Compound; Symmetry; Case; Method; Calculated E_gap [eV]; experimental value
Pb2CdBeTe4; P3m1, No. 156; -; r²SCANh; 1.12; -
Ca5B3O9F; Cm, No. 8; sheared by +2.25% between the [100] and [010] axes; HSEsol; 5.85; -
K2Li2HfS4; C2/m, No. 12; sheared by +1.12% between the [010] and [001] axes; hybrid DFT (HSE06); 2.45; -
Fe3Ir; P4/mmm, No. 123; -; DFT (r2SCAN); 0.00; -
Au2InAsSe4; I-4, No. 82; -; HSE12s; 0.87; -
C2N4O4Te3; C2/c, No. 15; ε_[010] = +2.4%, uniaxial; r²SCAN+D3(BJ); 0.79; -
Na2La2NCl5; I4/mmm; -; GW (G0W0 from HSE06); 0.56; -
In3Ga4P6As; Cm; -; hybrid DFT (HSE06); 1.79; -
CuBiOTe; P4/nmm, No. 129; -; hybrid DFT (HSE06); 0.46; band gap = 0.4 eV (optical measurement)
Mg5Zr3; I4/mmm, No. 139; -3% biaxial strain parallel to (001); DFT-PBEsol; 0.00; -
HfIr5Sn4; P4/mmm, No. 123; -; LAK; 0.00; -
Ni8Al2P; Immm, No. 71; +2.4% [100] uniaxial strain, lateral dimensions fixed; DFT-PBEsol; 0.00; -
ZnHg3Se2Te2; Cmm2, No. 35; -; hybrid DFT (HSE06); 0.32; -
GaAl5As6; Pmm2; -; GW (G0W0 from PBE); 1.93; -
CdSnS; P3m1, No. 156; +2.4% biaxial strain in (0001), no Poisson relaxation; HSE12s; 0.00; -
NdBiO2Te; P21/m; -; r²SCAN+SOC; 1.03; -